Simulation summary

Crystal; Space group; lab value; Theory; Remark; Theoretical band gap [eV]
MnFeNiSi; F-43m; -; r²SCAN; -; 0.00
K2CaThF8; I-4m2; -; HSE06; -; 9.09
BaSr2PtO6; P21/c; -; HSE06; -; 0.77
Na₅US₅; C2/m; -; HSE06; -; 2.67
La3Cu3Ga8; Immm; -; r²SCAN; -; 0.00
FeNiRuGe; F-43m; -; HSE06; -; 0.00
orthorhombic rhodium germanide; -; band gap = 0 eV (B31 (MnP type), a metal, no gap); r²SCAN; -; 0.00
Cs3CaF7; Cm; -; HSE06; -; 2.87
TaVW₂S₈; Pmm2; -; HSE06; -; 0.00
SrSnCl4; I-4m2; -; r²SCAN+rVV10; -; 2.28
Cs₆H₅I; C2/m; -; r²SCAN+rVV10; -; 3.25
Lu₂ZnS₄; Pnma; band gap = 3.7 eV (olivine type); HSE06; -; 3.35
Sr₂CaCu₃O₆; P4/mmm; -; HSE06; -; 0.00
RbYCuBr₅; C2/c; -; HSE06; -; 3.59
Sr3La3Au4; Amm2; -; r²SCAN; -; 0.00
Sm₂SiO₄Te; Pbcm; -; HSE06; 4f levels left out; 2.80
RbPdPbBi; R3m; -; HSE06; -; 0.00
Cs₂Ag(CO₃)₂; C2/m; -; HSE06; -; 1.82
C₁₄H₁₄Sn; P-1; -; HSE06; -; 3.47
Sr₈Pd₃In₄N₅; Immm; -; r²SCAN; -; 0.00
NaPu2Br6; R3; -; r²SCAN+U; -; 0.29
Y4PdSe3; Cmmm; -; HSE06; -; 0.00
ThHBr2; R3m; -; r²SCAN+rVV10; -; 0.08
Ba4AsH5; C2/m; -; HSE06; -; 1.83
Ba₂ReO₃N; Cmcm; -; HSE06; -; 0.00
C₂₁H₁₅BrN₂S; P-1; -; HSE06; -; 2.85
BaMgH₃F; Cmcm; -; r²SCAN; -; 2.23
PtSbS; P2₁3; band gap = 0 eV (a metal, no gap); HSE06; -; 0.00
NaAg3O2; Ibam; -; HSE06; -; 1.78
LuVF₆; C2/m; -; HSE06; -; 3.55
dichromium phosphide; P-62m; -; HSE06; -; 0.00
holmium orthovanadate; I4₁/amd; band gap = 3.79 eV (optical absorption); GW (G0W0@r²SCAN); 4f levels left out; 5.20